Simulation summary

Within rVV10, plutonium hexaboride (PuB6) in P4/mmm, No. 123 is found to have a volume of 10 Å^3/atom. Measurements on PuB6 (Pm-3m) find a volume of 10.14 Å³/atom (diffraction).